DFT results

r²SCAN predicts that a Mo_Ag center in chalcopyrite AgInS2 (1-in-8 replacement) has a cell length a of 5.869 Å, a unit-cell parameter c of 11.44 Å, an average distance from the dopant site to its 4 nearest neighbors of 2.321 Å and a relative change in volume per atom of 0.081 %.

r2SCAN+rVV10 gives C40 NbSi2 in P6222 a DOS near EF (about ±0.2 eV) of 0.350 states/eV per atom.

r2SCANh gives RbMg2Hg2As3 in Pmmm a calculated electronic band gap of 0.6 eV.

LDA predicts that SrBiO3 in R3 has a calculated widest band gap in the vicinity of the Fermi level of 1.627 eV and a calculated E_LUMO − E_HOMO of 1.627 eV.

r2SCAN+rVV10 predicts that an Ir_Co center in CsCl-type CoFe (1-in-16 replacement) (remark: doubtful: it includes the strain energy of another functional's geometry) has a substitutional energy of 0.2 eV.

PET-OMat-S (machine-learned potential) predicts that In5GeS4 in I4/m has a formation energy from the elements of -0.3 eV/atom.

vdW-DF-cx predicts that CaBe2Ge2-type YIr2Si2 has a DOS near EF (about ±0.4 eV) of 0.474 states/eV per atom.

GGA-PBEsol predicts that a neutral v_Pd center (site 3 of 4) in Ti2NbPd9 in P4/mmm (48-atom supercell, referenced to the pure elements) has an E_f of 2.3 eV.

GGA-PBEsol predicts that UNCl in P4/nmm has a cell length a of 3.815 Å and a unit-cell parameter c of 6.970 Å. In the lab, it shows a = 3.979, c = 6.811 Å.

r²SCAN predicts that a vanadium atom occupying a tantalum lattice site in fergusonite GdTaO4 in C2/c (1-in-4 replacement) (remark: doubtful: it includes the strain energy of another functional's geometry) has a substitutional energy of 2.0 eV.

PET-OMAD-S (machine-learned potential) gives a neutral Ca_Al center in Ca5Mg4Al in P4/mmm (40-atom supercell, referenced to the pure elements) an E_f of 0.6 eV.

r²SCAN gives a Cu_Co center (site 1 of 2) in kotoite-type Co3B2O6 (1-in-12 replacement) (remark: not the ground state) a substitutional energy of 0.8 eV.

r²SCAN predicts that an Au_Si center in Hf3Si2 in P4/mbm (1-in-12 replacement) has a substitutional energy of 1.4 eV.

GGA-PBEsol gives a neutral v_Zn center in ZnO in Pbca (32-site supercell) (remark: doubtful: the moment doesn't fit the electron count, so bands are partly filled on this k-mesh) a total spin moment per cell of 1.823 μB and a largest local spin magnetic moment μ_spin of 0.227 μB.

r2SCAN+SOC predicts that HfNb2VC4 in I4/mmm has a calculated electronic band gap of 0.0 eV.

HSE gives a Zr_Y center (site 1 of 2) in Y2Te3 in Fddd (1-in-16 replacement) a calculated widest band gap in the vicinity of the Fermi level of 1.018 eV and a calculated E_LUMO − E_HOMO of 0.000 eV.

LDA (VWN) predicts that Mo substituting for V (6-fold site) in NbV2 in P63/mmc (4.17% Mo) has a DOS near EF (about ±0.4 eV) of 1.006 states/eV per atom.

r2SCAN+SOC gives SrRhGe3 in I4mm a DOS near EF (about ±0.2 eV) of 0.343 states/eV per atom.

TPSS gives FrKI2 in R-3m a CBM effective mass of 0.34 m_0.

GGA-PBEsol gives a Si_Ge center in Zr3RuAl3Ge2 in P31m (1-in-6 replacement) a DOS near EF (about ±0.4 eV) of 0.542 states/eV per atom.

GGA-PBEsol predicts that a W_Al center in chalcopyrite AgAlS2 (1-in-10 replacement) has a substitutional energy of 4.3 eV.

MGGAC gives a neutral v_B center (site 1 of 2) in johachidolite (CaAlB3O7) (48-site supercell) a total spin moment per cell of 2.99 μB and a largest local spin magnetic moment μ_spin of 0.566 μB.

PBEsol+DMFT predicts that ZrFe4SiGe in Cmmm has a max. long-lived d moment (PM state) of 0.686 μB, a maximum equal-time d-shell moment of 1.871 μB and a quasiparticle mass enhancement of 1.882.

r2SCAN+SOC predicts that a Sb_P center in Sc6P2S3O in P-1 (1-in-6 replacement) (remark: doubtful: the average over energy may be far from the value at the Fermi level itself, and can even change the other way) has a DOS near EF (about ±0.4 eV) of 0.397 states/eV per atom.